{"formula": "Sn2PtS3Se3", "case": "neutral Se vacancy (site 1 of 3) in a sheet, 27-atom cell", "xc": "DFT-PBE", "remark": "doubtful", "electron affinity χ [eV]": 4.71}
{"formula": "TiW", "sg": "Cmmm, No. 65", "case": "(100) surface plane, 7.9 Å slab", "xc": "DFT (r2SCAN)", "surface energy σ [J/m^2]": 2.75}
{"formula": "InGaAlP3", "sg": "Imm2, No. 44", "case": "V_P (q = 0) center (next to 2 Al and 2 Ga), simulation box of 30 atoms", "xc": "DFT-PBE", "average outward movement of the atoms coordinating the defect site [Å]": -0.139, "maximum atomic displacement in the host lattice [Å]": 0.268}
{"formula": "Ga2AsSb", "sg": "R3m", "case": "neutral H interstitial, 32-atom cell", "xc": "DFT-PBEsol", "density of electronic states g(E) within roughly 0.4 eV on either side of the Fermi level [states/eV per atom]": 0.110}
{"formula": "WMoSe4", "sg": "Pm, No. 6", "case": "2D sheet, 1L", "xc": "r²SCAN+rVV10", "valence band maximum below the vacuum level [eV]": 5.42}
{"formula": "CdAl2SnO6", "sg": "P-3m1, No. 164", "case": "Li_i (q = 0) center, 30-atom host supercell, chemical potentials taken from the elemental phases", "xc": "r²SCAN+D3(BJ)", "formation energy E_f [eV]": -2.35}
{"formula": "ScGeSbTe4", "sg": "R3m, No. 160", "case": "2D sheet, 1L", "xc": "r²SCAN+rVV10", "remark": "doubtful: it includes the strain energy of another functional's geometry", "formation enthalpy [eV per atom]": -0.30}
{"formula": "Na2CuInP2", "case": "(001) thin film, ~7 Å thick", "xc": "DFT-PBE", "length of lattice vector a [Å]": 4.133, "average nearest-neighbor distance ⟨dNN⟩ [Å]": 2.766, "height difference Δz between the highest and lowest atoms [Å]": 4.954}
{"formula": "CsRbW4O12", "sg": "F-43m", "xc": "DFT-PBE", "atomic volume [Å3/atom]": 15.8}
{"formula": "PbSnNF", "sg": "Pmm2, No. 25", "case": "2D sheet, 1L", "xc": "rev-vdW-DF2", "remark": "doubtful", "electron affinity χ [eV]": 4.78}
{"formula": "monoclinic sodium hydroxide", "sg": "P2_1/m, No. 11", "case": "(010) surface plane, 6.8 Å slab", "xc": "SCAN", "electron affinity χ [eV]": 1.17}
{"formula": "CoRhAl2", "sg": "P4/mmm, No. 123", "case": "(110) surface plane, 10.4 Å slab", "xc": "optB88-vdW", "remark": "doubtful", "workfunction [eV]": 4.84}
{"formula": "hcp osmium", "xc": "PBEsol+SOC", "calculated band gap [eV]": 0.00, "experiment": "band gap 0 eV (a metal, no gap)"}
{"formula": "NbWS4", "sg": "Cm, No. 8", "case": "2D sheet, 2-layer stack", "xc": "rev-vdW-DF2", "cleavage energy Ecl [J/m^2]": 0.46}
{"formula": "beta-cobalt", "case": "(001) surface plane, 5.2 Å slab", "xc": "DFT-PBEsol", "density of electronic states g(E) within roughly 0.2 eV on either side of the Fermi level [states/eV per atom]": 1.481, "DOS spin polarization near EF [%]": -78.69, "max. atomic spin moment ms [Bohr magnetons]": 1.915}
{"formula": "wurtzite magnesium oxide", "sg": "P6_3mc, No. 186", "case": "(10-10) surface plane, 11.4 Å slab", "xc": "DFT-PBE", "remark": "doubtful: it includes the strain energy of another functional's geometry", "surface energy σ [J/m^2]": 1.43, "experiment": "MgO (Fm-3m): mean surface energy 1.2 J/m² (298 K)"}
{"formula": "LaPd2Sb2", "sg": "P4/nmm, No. 129", "case": "(100) surface plane, 7.0 Å slab", "xc": "DFT-PBE", "workfunction [eV]": 4.07}
{"formula": "HfSn3O8", "sg": "C222, No. 21", "case": "N_O center (site 3 of 3), 4.17% N doping", "xc": "DFT (r2SCAN)", "calculated largest eigenvalue gap in the neighborhood of the Fermi level [eV]": 2.051, "calculated gap between the highest occupied and lowest unoccupied levels [eV]": 2.051}
{"formula": "TaSiC2", "sg": "R3m, No. 160", "case": "(11-20) surface plane, 6.4 Å slab", "xc": "DFT (r2SCAN)", "electron affinity χ [eV]": 4.02}
{"formula": "ZrTiO4", "sg": "I-4m2", "case": "(100) surface, 7.8 Å film", "xc": "DFT-PBE", "valence band maximum below the vacuum level [eV]": 6.80}
{"formula": "LaLuTa2O8", "sg": "C2, No. 5", "case": "La_Ta (q = 0) center (site 1 of 2), simulation box of 24 atoms", "xc": "HSE06@PBE", "calculated largest eigenvalue gap in the neighborhood of the Fermi level [eV]": 3.652, "calculated gap between the highest occupied and lowest unoccupied levels [eV]": 1.875, "total spin moment ms of the cell [Bohr magnetons]": 2, "max. atomic spin moment ms [Bohr magnetons]": 0.291}
{"formula": "Sc2InN3", "sg": "Immm, No. 71", "case": "(001) surface plane, 19.2 Å slab", "xc": "DFT-PBEsol", "average nearest-neighbor distance ⟨dNN⟩ [Å]": 2.181, "slab thickness d between the centres of the outermost atoms [Å]": 17.61, "separation of the closest pair of atoms [Å]": 2.114}
{"formula": "GeSiO4", "sg": "P2_1, No. 4", "xc": "HSE06@PBE", "calculated band gap [eV]": 5.91}
{"formula": "In3Ga3S2Se4", "sg": "Cm, No. 8", "xc": "r²SCAN+D3(BJ)", "hole eff. mass (directional harmonic avg.) [mₑ]": 0.341}
{"formula": "HfNbO4", "sg": "P2_1/c, No. 14", "case": "(001) surface plane, 8.0 Å slab", "xc": "DFT-PBE", "workfunction [eV]": 3.46}
{"formula": "AlB3N3P", "sg": "Cm, No. 8", "case": "(010) surface plane, 5.6 Å slab", "xc": "DFT-PBEsol", "surface energy σ [J/m^2]": 1.09}
{"formula": "Al2PAs", "sg": "P3m1, No. 156", "xc": "SevenNet-0 (machine-learned potential)", "atomic volume [Å3/atom]": 22.2}
{"formula": "Mg2Zn", "sg": "C2/m", "xc": "DFT-PBEsol", "separation of the closest pair of atoms [Å]": 2.621}
{"formula": "PdZn", "case": "(101) thin film, thickness ≈ 9 Å, Mg substituted for the outermost Zn", "xc": "DFT-PBEsol", "density of electronic states g(E) within roughly 0.2 eV on either side of the Fermi level [states/eV per atom]": 0.323}
{"formula": "Sc4SeTe5", "sg": "Cm, No. 8", "case": "2D sheet, 2-layer stack", "xc": "rVV10", "electron affinity χ [eV]": 4.97}
{"formula": "MgZn2O3", "sg": "P31m, No. 157", "case": "Mg_Zn (q = 0) center (site 2 of 2), 36-atom host supercell, chemical potentials taken from the elemental phases", "xc": "DFT-PBE", "remark": "doubtful: it includes the strain energy of another functional's geometry", "formation energy E_f [eV]": -2.24}
{"formula": "cobalt blue (CoAl2O4)", "case": "V_Al (q = 0) center, simulation box of 28 atoms", "xc": "DFT-PBEsol", "average outward movement of the atoms coordinating the defect site [Å]": 0.185, "maximum atomic displacement in the host lattice [Å]": 0.221}